DFT results

With r2SCAN, we obtain for CaAgAsO4 in I-4 a computed E_g of 2.0 eV. With rev-vdW-DF2, we obtain for rhombohedral CaHgBr2 in R-3m, no. 166 a reciprocal of the direction-averaged inverse hole effective mass of 1.586 mₑ. With PBEsol, we obtain for the Cl_O defect in monoclinic CaOF in C2/m, no. 12 (1/8 substitution) a net spin magnetisation per cell of 1 μ_B and a max. atomic spin moment m_s of 0.649 μ_B. Calculations on trigonal InAl2NAs2 in P3m1, no. 156 with PBEsol yield a formation energy per atom of -0.3 eV per atom. With HSE06, we obtain for the (010) surface of LaY2ScO6 in Cm (5.6 Å film) an ionization potential (IP) of 5.0 eV. With HSE06, we obtain for In2Al2BAs5 in R3m a computed occupied-unoccupied gap of 0.018 eV. With HISS+SOC, we obtain for the (100) tetragonal AgIn2AsSe2 surface in I-4m2, no. 119 (4.3 Å thin film) a computed E_g of 1.4 eV. With r2SCAN, we obtain for the Pb_Sc defect in thortveitite-type Sc2Ge2O7 (1/6 substitution) an energy of substitution of 7.4 eV. With LDA, we obtain for tetragonal ordered Mg0.5Zn2.5BN3 in I4/mmm, no. 139 an average DOS within approximately ±0.4 eV of the Fermi level of 0.050 states/eV per atom. With mBEEF, we obtain for the (110) tetragonal Sc2ZnAl surface in P4/mmm, no. 123 (7.0 Å thin film) an average DOS within approximately ±0.2 eV of the Fermi level of 0.833 states/eV per atom. With PBEsol, we obtain for the (11-20) trigonal PbCdSnS3 surface in P3m1, no. 156 (4.0 Å thin film) an E_surf of 0.2 J/m2. Calculations on the In_Sn defect in monoclinic SnGe6Se3Te4 in Cm, no. 8 (1/4 substitution) with r2SCAN (remark: doubtful: it includes the strain energy of another functional's geometry) yield an energy of substitution of 0.0 eV. Calculations on a neutral In vacancy in Ag12In6Sn in R-3 (38-atom cell) with HISS yield an average DOS within approximately ±0.4 eV of the Fermi level of 0.292 states/eV per atom. Calculations on the Al_In defect in hexagonal Ti4AuInC2 in P-6m2, no. 187 (1/4 substitution) with PBEsol yield an energy of substitution of 0.0 eV. With r2SCAN+D3(BJ)-ATM, we obtain for the Rh_Si defect in cubic SiC2N4 in Pn-3m, no. 224 (1/8 substitution) an energy of substitution of 8.5 eV. Calculations on the (10-10) trigonal ZrNiAuAl surface in P-3m1, no. 164 (11.0 Å thin film) with PBEsol yield an average DOS within approximately ±0.2 eV of the Fermi level of 0.645 states/eV per atom. With r2SCAN+rVV10, we obtain for the neutral V_Al defect (12-fold site) in orthorhombic CoAl3 in Cmcm, no. 63 (Co-rich limit, 24-atom supercell) (remark: doubtful: the cells may be in different spin or electronic states, so their differences needn't come from the stated change) a defect formation energy of 1.4 eV. Calculations on the (10-10) hexagonal CaZnIn surface in P-62m, no. 189 (6.3 Å thin film) with HSE06 yield a computed E_g of 0.0 eV. With PBEsol, we obtain for triclinic ordered Cu2Mo0.5W1.5O7 in P1, no. 1 a formation energy per atom of -1.6 eV per atom. Calculations on the (11-20) hexagonal YNi2Ga surface in P63/mmc, no. 194 (10.2 Å thin film) with HSE06 yield an average DOS within approximately ±0.2 eV of the Fermi level of 0.454 states/eV per atom. With HSE06, we obtain for the (001) tetragonal Hf2CoN2 surface in I4/mmm, no. 139 (11.6 Å thin film) (remark: doubtful: it includes the strain energy of another functional's geometry) an E_surf of 1.5 J/m2. With r2SCAN+rVV10, we obtain for a sheet of 3R-WS2 in R3m, no. 160 (2 monolayers) (remark: doubtful) an ionization potential (IP) of 5.5 eV. In experiments on WS2 (R3m), the ionisation energy is 5.74 eV (film, 1 layer). Calculations on tetragonal BaAu2ZnIn in I-4m2, no. 119 with PET-OMat-S (machine-learned potential) yield a bulk modulus B_0 of 52 GPa. With HSE12, we obtain for the (11-20) rhombohedral Na2Li2CaBi2 surface in R-3m, no. 166 (7.4 Å thin film) an ionization potential (IP) of 4.2 eV.